rock-salt EuTe (Fm-3m): calculated and measured properties

C11: calculated: PBE0 85.7 GPa; r2SCAN+D3 102 GPa; GGA-PBEsol 109 GPa; revPBE+D3 113 GPa; HSE 85 GPa; GGA-PBE 89.3 GPa; vdW-DF2 77.5 GPa; LDA 125 GPa; r²SCAN 93.7 GPa; vdW-DF3-opt2 107 GPa; BEEF-vdW 76.6 GPa; HSEsol 95.5 GPa; vdW-DF-cx 110 GPa; rVV10 99.2 GPa | lab: 93.6 GPa (77.6 K)
Debye temperature: calculated: PBE0 189 K; GGA-PBEsol 191 K; optB88-vdW 188 K; PBE+D3 189 K; vdW-DF-cx 190 K; LDA 198 K; r²SCAN 192 K; GGA-PBE 184 K; r2SCAN+D4 194 K; r2SCAN+D3 195 K; B3LYP 185 K; rev-vdW-DF2 189 K; HSE 189 K; MACE-MPA-0 (machine-learned potential) 193.4 K | lab: 189 K (NaCl type, from elastic constants); 140 K (calorimetric, specific heat); 134 K (NaCl type, 298 K, diffraction, X-ray Debye-Waller factors)
Bulk modulus: calculated: HSE06+D3 39.9 GPa; optB86b-vdW 37.8 GPa; r²SCAN 35.2 GPa; GGA-PBE 33.6 GPa; PBE0 34.8 GPa; B3LYP 32.1 GPa; GGA-PBEsol 38.9 GPa; LAK 34.6 GPa; r2SCAN+D3 37.2 GPa; vdW-DF2 31 GPa; PET-OMat, Reuss's bound at 300 K, on a structure that the potential relaxed and DFT didn't 32.3 GPa; HSE 34.5 GPa; AM05 36.9 GPa; LDA 43.9 GPa | lab: 40 GPa (high-pressure compression); 35.7 GPa (77.6 K)
Volume: calculated: BLYP 37.74 Å³/atom; r2SCAN+rVV10, at 300 K with vibrations 34.92 Å³/atom; LDA 31.27 Å³/atom; vdW-DF3-opt2 33.49 Å³/atom; GGA-PBE 34.94 Å³/atom; AM05 32.85 Å³/atom; r²SCAN 35.07 Å³/atom; HSE 36.49 Å³/atom; r2SCAN+D3 34.49 Å³/atom; GGA-PBEsol 32.39 Å³/atom; PBE0 36.49 Å³/atom; RPBE 36.89 Å³/atom; optB86b-vdW 33.63 Å³/atom; PBEsol, at 300 K with vibrations, on the crystal relaxed again in that 33.08 Å³/atom | lab: 35.68 Å³/atom (diffraction)
C44: calculated: rVV10 15.3 GPa; GGA-PBE 15.47 GPa; BLYP 16.1 GPa; r2SCAN+D4 17.3 GPa; GGA-PBEsol 15.9 GPa; PBE+D3 15.3 GPa; HSE 16.2 GPa; r²SCAN 17.2 GPa; PBE0 16.2 GPa; vdW-DF2 15.4 GPa; RPBE 15.1 GPa; MACE-MPA-0 (machine-learned potential) 16.68 GPa; optB86b-vdW 15.5 GPa; LDA 17 GPa | lab: 16.3 GPa (single crystal, 77.6 K, ultrasonic velocities)
C12: calculated: r²SCAN 5.9 GPa; HSE 9.2 GPa; PBE+D3 2.2 GPa; LDA 3.5 GPa; vdW-DF2 7.8 GPa; rVV10 6.3 GPa; r2SCAN+rVV10 4.9 GPa; RPBE 5.8 GPa; PBE0 9.4 GPa; MACE-MPA-0 (machine-learned potential) 10.67 GPa; B3LYP 10.8 GPa; rev-vdW-DF2 3.7 GPa; AM05 3.7 GPa; GGA-PBEsol 3.8 GPa | lab: 6.7 GPa (77.6 K)
Electronic dielectric constant: calculated: HSEsol 6.74; HSE06+D3 7.13; r2SCAN with independent particles and HSE06's gap, on the HSE06 structure 6.68; B3LYP 5.98 | lab: 5.92; 5.75